First-principles data

Task: estimate the PBE+D3(BJ) result for Hf3Ta2S6Se4 (P3m1, No. 156) (biaxial ε_∥ = -1.2%, (0001) plane).
Answer: strain component in the direction normal to (0001) 0.487 %

Q: What does PBEsol give for TaRhCu2 (P4/mmm, No. 123)?
A: The mean density of states in a window of roughly ±0.2 eV centred on E_F is 1.024 states/eV per atom, the mean carrier speed at the Fermi energy is 2.920 10⁵ m/s, the ħω_p (directional average) is 4.707 eV, the Drude ħω_p (ab-plane component) is 5.142 eV, the Drude plasma frequency for light polarized along c is 3.685 eV and the product of resistivity and electron mean free path, averaged over directions is 8.100 10⁻¹⁶ Ω m².

Task: estimate the r²SCAN result for Al4SeS3 (Pm, No. 6).
Answer: theoretical minimum direct band gap 2.214 eV

Q: What does MACE-MPA-0 (machine-learned potential) give for IrSi (Pm-3m) (at 1.5 GPa) (remark: without LO-TO splitting)?
A: The highest-frequency Γ mode without LO–TO splitting is 103 cm^-1.

Q: What does LDA give for cubic indium mononitride (uniaxially strained by +2% along [111])?
A: The cell volume per atom is 15.4 Å3/atom.
When unstrained InN (P63mc) is measured, the volume is 15.39 Å³/atom (diffraction).

Q: What does PBEsol give for HfMoN2 (P-3m1, No. 164)?
A: The mean density of states in a window of roughly ±0.2 eV centred on E_F is 0.292 states/eV per atom.

Task: estimate the HSE06 result for a two-dimensional structure of GaCl3 (gallium chloride).
Answer: VBM depth below vacuum 8.99 eV

Task: estimate the SevenNet-l3i5 (machine-learned potential) result for WTiCN (P-3m1, No. 164) (biaxial ε_∥ = +0.75%, (0001) plane).
Answer: cell volume per atom 10.3 Å3/atom

Task: estimate the LDA result for ScNiAs (F-43m, No. 216) (remark: without LO-TO splitting).
Answer: highest-frequency Γ mode without LO–TO splitting 278 cm^-1

Task: estimate the PBEsol result for YAu2Cd (Fm-3m, No. 225) (same cell size and shape as YAu2In).
Answer: frequency of the lowest Γ-point optical mode (negative values denote imaginary frequencies) 64.85 cm^-1

Task: estimate the PBE result for AlGaP2 (P-4m2, No. 115).
Answer: frequency of the lowest Γ-point optical mode (negative values denote imaginary frequencies) 122.2 cm^-1, average high-frequency dielectric constant 9.337 and orientationally averaged refractive index in the long-wavelength limit 3.056

Task: estimate the PBEsol result for Zr3Ge3N8 (R3, No. 146).
Answer: CBM effective mass 2.22 m0

Q: What does GFN1-xTB (tight binding) give for Al4PAs3 (P-43m, No. 215) (uniaxially strained by +1% along [001])?
A: The E_strain is 0.365 meV per atom and the σ_uniaxial (tensile > 0) is 0.552 GPa.

Task: estimate the PBE result for Ba-122 (barium iron arsenide) (biaxial ε_∥ = -0.5%, (001) plane) (remark: doubtful).
Answer: mean density of states in a window of roughly ±0.2 eV centred on E_F 0.674 states/eV per atom, E_strain 0.415 meV per atom and mean in-plane stress σ_∥ (positive = tensile) -0.603 GPa

Q: What does PBE give for InGa2AlO6 (Cm, No. 8) (remark: without LO-TO splitting)?
A: The highest-frequency Γ mode without LO–TO splitting is 732 cm^-1.

Task: estimate the vdW-DF-cx result for MnVP2 (P-3m1).
Answer: magnetic moment 0.38 μB per atom

Task: estimate the PET-OMat-S (machine-learned potential) result for marcasite ferrous disulfide (biaxial ε_∥ = +1.5%, (001) plane).
Answer: cell volume per atom 13.9 Å3/atom
Measurements on unstrained FeS2 (Pnnm) find a volume of 13.61 Å³/atom (diffraction).

Q: What does PET-OMat-S+D3(BJ) (machine-learned potential) give for NbAs2 (niobium diarsenide) (C2/m, No. 12) (uniaxially strained by -0.5% along [100])?
A: The E_strain is 0.338 meV per atom and the σ_uniaxial (tensile > 0) is -1.233 GPa.

Q: What does PBEsol give for K4CdAs2 (R-3m)?
A: The cell volume per atom is 37.6 Å3/atom.
As measured, it has a volume of 38.42 Å³/atom (diffraction).

Task: estimate the PBE result for MnInGaO4 (R3m, No. 160) (remark: not the ground state).
Answer: ρ_calc 5.756 g/cm^3, ⟨d_NN⟩ 2.030 angstrom, lattice parameter along the a axis 3.389 angstrom, lattice parameter c 26.40 angstrom and average Mn-site bond length (5 nearest neighbors) 2.155 angstrom

Q: What does HSE06 give for cubic aluminium nitride (F-43m, No. 216)?
A: The theoretical band-gap energy is 4.59 eV.
Measurements on AlN (F-43m) find a band gap of 5.34 eV (zinc blende, indirect).

Task: estimate the PBE result for Ag3Cu9Sn4 (Pm, No. 6) (+4.5% strain along [001], no Poisson relaxation).
Answer: σ_uniaxial (tensile > 0) 4.327 GPa

Task: estimate the LDA result for Hf2ZrS2Se4 (Cm, No. 8) (remark: doubtful).
Answer: CBM effective mass 0.51 m0

Task: estimate the SevenNet-l3i5 (machine-learned potential) result for theta-Al2O3 (C2/m) (-4.5% biaxial strain in the (001) plane).
Answer: cell volume per atom 9.1 Å3/atom
In experiments on unstrained Al2O3 (C2/m), the volume is 9.37 Å³/atom (diffraction).